Calculations on TiZnSn$_{6}$ (P3m1) with DFT (r2SCAN) yield a volume of 28.9 Å3/atom.

With DFT (r2SCAN), we obtain for ordered Hf$_{0.5}$Zr$_{1.5}$C (P-3m1) a volume of 17.1 Å3/atom.

Calculations on Si$_{2}$Sb$_{3}$ (P-3m1) with r2SCAN+rVV10 yield a volume of 27.0 Å3/atom.

With DFT (r2SCAN), we obtain for Si$_{3}$BN$_{5}$ (R-3) a volume of 10.1 Å3/atom.

With DFT (r2SCAN), we obtain for normal spinel Mg$_{2}$TiO$_{4}$ (without spin polarization) a volume of 10.5 Å3/atom.

Calculations on CrH$_{2}$ (I4/mmm) with DFT (r2SCAN) yield a volume of 6.7 Å3/atom.

With DFT (r2SCAN), we obtain for zb-MnAs a volume of 23.4 Å3/atom. Measurements on MnAs (Pnma) find a volume of 16.73 Å³/atom (diffraction).

With DFT (r2SCAN), we obtain for LaGa$_{2}$Al$_{2}$ (I4/mmm) a volume of 20.3 Å3/atom.

With DFT (r2SCAN), we obtain for NiV$_{2}$O$_{6}$ (P2$_{1}$/c) a volume of 10.1 Å3/atom. As measured, NiV2O6 (P-1) has a volume of 10.88 Å³/atom (diffraction).

Calculations on Sb2S3 (P21/m) (no spin) with r2SCAN+rVV10 yield a volume of 25.0 Å3/atom. In experiments on Sb2S3 (Pnma), the volume is 24.37 Å³/atom (diffraction).

With DFT (r2SCAN), we obtain for Na$_{2}$Zn$_{2}$O$_{3}$ (P4$_{1}$2$_{1}$2) a volume of 12.9 Å3/atom. Experiment gives Na2Zn2O3 (P21/c) a volume of 12.91 Å³/atom (diffraction).

With r2SCAN+rVV10, we obtain for AgNiPS$_{4}$ (P4$_{2}$/mbc) a volume of 20.9 Å3/atom.

Calculations on CrV2O3F3 (Pmn21) with r2SCAN+U yield a volume of 10.8 Å3/atom.

Calculations on LaRuSiO$_{5}$ (P2$_{1}$2$_{1}$2$_{1}$) with DFT (r2SCAN) yield a volume of 12.1 Å3/atom.

Calculations on BaV$_{3}$O$_{8}$ (P2$_{1}$/m) with hybrid DFT (HSE06) yield a volume of 13.6 Å3/atom.

Calculations on Ag$_{2}$HfSiO$_{5}$ (P2$_{1}$2$_{1}$2$_{1}$) with DFT (r2SCAN) yield a volume of 12.7 Å3/atom.

With DFT (r2SCAN), we obtain for TiCr$_{2}$Ir$_{3}$ (Cmmm) a volume of 14.0 Å3/atom.

Calculations on Ni$_{3}$O$_{4}$ (Imma) with r2SCAN+U yield a volume of 9.8 Å3/atom.

Calculations on NaPbNdRhO$_{6}$ (P2$_{1}$) with DFT (r2SCAN) yield a volume of 12.7 Å3/atom.

With DFT (r2SCAN), we obtain for Pd$_{6}$Sn$_{2}$Ge (Pnma) a volume of 16.3 Å3/atom.

Calculations on TaRh3Si (P2/m) with DFT (r2SCAN) yield a volume of 14.1 Å3/atom.

Calculations on Sc$_{3}$Se$_{5}$ (C2/m) with r2SCAN+rVV10 yield a volume of 24.4 Å3/atom.

Calculations on AlB$_{4}$O$_{7}$(OH) (Pmmn) with DFT (r2SCAN) yield a volume of 6.9 Å3/atom.

Calculations on CeVO4 (C2/m) with hybrid DFT (HSE06) yield a volume of 15.3 Å3/atom. Experiment gives CeVO4 (I41/amd) a volume of 14.62 Å³/atom (diffraction).

With DFT (r2SCAN), we obtain for PaNi (I2$_{1}$3) a volume of 17.3 Å3/atom.

With DFT (r2SCAN), we obtain for Be2GeON2 (Cmc21) a volume of 8.5 Å3/atom.

Calculations on Al$_{2}$SeF$_{4}$ (Cmcm) with r2SCAN+rVV10 yield a volume of 16.9 Å3/atom.

Calculations on GeIr2O6 (Pnma) (no spin) with DFT (r2SCAN) yield a volume of 10.5 Å3/atom.

With DFT (r2SCAN), we obtain for Mg$_{2}$Nb$_{3}$W$_{5}$ (P4/nmm) a volume of 17.8 Å3/atom.

With r2SCAN+rVV10, we obtain for ZrSnW$_{2}$N$_{6}$ (P-3) a volume of 13.8 Å3/atom.

With r2SCAN+rVV10, we obtain for Cr$_{2}$IrSe$_{5}$ (Cm) a volume of 19.6 Å3/atom.

Calculations on SmAlSF$_{4}$ (P6$_{3}$/mmc) with r2SCAN+rVV10 yield a volume of 13.6 Å3/atom.